Computed values

Pb₂MnO₄ in P4̄2₁c / PBE+D3 / a-axis length: 12.845 Å / c-axis lattice parameter: 5.161 Å [experimental value: a = 12.773, c = 5.142 Å (diffraction)]
Rb₂ZrF₆ in P3̄m1 / r2SCAN+rVV10 / average volume per atom: 17 Å^3/atom [experimental value: volume = 17.60 Å³/atom (diffraction)]
diamond cubic Si / LDA / isotropic shear modulus: 63.1 GPa / tensile modulus (isotropic): 155 GPa / polycrystalline Poisson's ratio ν: 0.232 / second-order elastic constant C11: 161 GPa / second-order elastic constant C12: 64.3 GPa / second-order elastic constant C13: 64.3 GPa [experimental value: shear modulus = 66.2 GPa, Young's modulus = 160 GPa (roughly), Poisson's ratio = 0.22 (298 K), C11 = 166 GPa (diamond, ultrasonic wave propagation), C12 = 63.9 GPa (cubic, single crystal, 298 K), C13 = 63.9 GPa (single crystal, literature standard; sample axes, axes 1 and 2 not cube axes)]
CrOCl in Pmmn / PBE+D3, Reuss's bound, as under hydrostatic pressure / compression modulus: 25 GPa [experimental value: bulk modulus = 29 GPa (orthorhombic FeOCl-type layered ambient phase, single crystal, single-crystal x-ray diffraction in diamond anvil cell)]
CoPS₃ in C2/m / PBE+D3 / a-axis length: 5.724 Å / unit-cell parameter b: 9.907 Å / c-axis lattice parameter: 6.255 Å / lattice parameter β: 107.95 deg [experimental value: a = 5.895, b = 10.19 Å (monoclinic layered, single crystal, 160 K, single-crystal neutron diffraction, on the paper's own axes)]
NaInTe₂ in I4/mcm / B3LYP / calculated band gap: 1.8 eV
LiYF4 in I41/a, on the r2SCAN structure / G₀W₀@r2SCAN / calculated band gap: 12.5 eV [experimental value: optical gap = 10.7 eV (single crystal, reflection spectra)]
BaZnF₄ in Cmc2₁ / revPBE+D3 / calculated Eg (direct): 4.85 eV
xenotime-type LuPO₄ / B3LYP / formation energy from the elements: -3.2 eV per atom [experimental value: formation enthalpy = -1956 kJ/mol (powder, 298.15 K, oxide-melt solution calorimetry)]
NaMnF3 in Pnma / LDA / formation energy from the elements: -2.5 eV per atom
TiOCl in Pmmn / vdW-DF2 (remark: in its own antiferromagnetic order) / net spin moment: 0.0 μ_B/atom
Cu2ZnSnSe4 in I-42m / HSE06 / a-axis length: 5.714 Å / c-axis lattice parameter: 11.490 Å [experimental value: a = 5.681, c = 11.34 Å (stannite, 300 K)]
spinel CdFe₂O₄ in Fd3̄m, structure optimized with r2SCAN+U / G₀W₀@HSE06 with spin-orbit coupling / calculated band gap: 4.2 eV [experimental value: band gap = 2.3 eV (n-type)]
CsGdHgSe₃ in Cmcm / r2SCAN / a-axis length: 4.307 Å / unit-cell parameter b: 16.107 Å / c-axis lattice parameter: 11.180 Å [experimental value: a = 4.276, b = 15.877, c = 11.114 Å (153 K, diffraction, on the paper's own axes)]
Bi₄GeTe₇ in P3̄m1, r2SCAN+rVV10 optimized structure / CAM-B3LYP / calculated band gap: 3.0 eV [experimental value: band gap = 0.21 eV (powder, temperature dependence of resistivity in the intrinsic region)]
MoI2 in Cmce / AM05 (remark: it relaxed far from the starting structure) / formation energy from the elements: -0.4 eV per atom [experimental value: formation enthalpy = -105 kJ/mol]
tetragonal TlInSe2 in I4/mcm / BEEF-vdW, Reuss's bound, as under hydrostatic pressure / compression modulus: 21 GPa
Heusler Cu₂MnIn / BLYP / a-axis length: 6.326 Å [experimental value: a = 6.206 Å (L21, 298 K)]
Sr(NO₃)₂ in Pa3̄ / revPBE / a-axis length: 8.128 Å [experimental value: a = 7.83 Å (G2_1 type, cubic)]
alpha′-Ga₂S₃ in Cc / PBE0 / average volume per atom: 22 Å^3/atom [experimental value: volume = 21.34 Å³/atom (294 K, diffraction)]
fcc Ir / r2SCAN+D4 / isotropic shear modulus: 245 GPa / tensile modulus (isotropic): 607 GPa / polycrystalline Poisson's ratio ν: 0.240 / second-order elastic constant C11: 650 GPa / second-order elastic constant C12: 259 GPa / second-order elastic constant C13: 259 GPa [experimental value: shear modulus = 220 GPa (fcc), Young's modulus = 517 GPa (fcc, 293 K, static), Poisson's ratio = 0.26, C11 = 600 GPa (single crystal, 294 K), C12 = 242 GPa (single crystal, 300 K)]
monoclinic Ag₃VO₄ / HSE06 / formation energy from the elements: -1.2 eV per atom
EuIn₂As₂ in P6₃/mmc / r2SCAN / formation energy from the elements: -0.8 eV per atom
B-type Sm₂O₃ / BLYP (remark: 4f levels left out) / calculated Eg (direct): 3.92 eV [experimental value: Sm2O3 (B-form, C2/m): optical gap = 5.04 eV (film, 298 K, UV absorption edge)]
gamma TiAl / revTPSS / second-order elastic constant C33: 180 GPa / second-order elastic constant C44: 124 GPa / second-order elastic constant C66: 43.7 GPa
defect stannite HgIn₂Te₄ / MS2 / a-axis length: 6.229 Å / c-axis lattice parameter: 12.616 Å [experimental value: a = 6.186, c = 12.37 Å (defect stannite)]
TeI₄ in I4₁/amd, r2SCAN+rVV10 optimized structure / r2SCAN0 / calculated band gap: 3.0 eV
FeB-type LaSi in Pnma / PBE / a-axis length: 8.460 Å / unit-cell parameter b: 4.008 Å / c-axis lattice parameter: 6.059 Å [experimental value: a = 8.38, b = 3.99, c = 6.02 Å (diffraction, on the paper's own axes)]
calcite-type MnCO₃ / rev-vdW-DF2 / average volume per atom: 10 Å^3/atom [experimental value: volume = 10.29 Å³/atom (295 K, diffraction)]
In₂Te₃ in Imm2 / optB88-vdW / a-axis length: 4.427 Å / unit-cell parameter b: 13.287 Å / c-axis lattice parameter: 6.273 Å
2H-SnS₂ / r2SCAN+rVV10, Reuss's bound, as under hydrostatic pressure / compression modulus: 25 GPa [experimental value: bulk modulus = 27.9 GPa]
Bi12TiO20 in I23 / HSE06 / second-order elastic constant C33: 117 GPa / second-order elastic constant C44: 18.1 GPa / second-order elastic constant C66: 18.1 GPa [experimental value: C44 = 25 GPa (295 K, piezoelectric resonance)]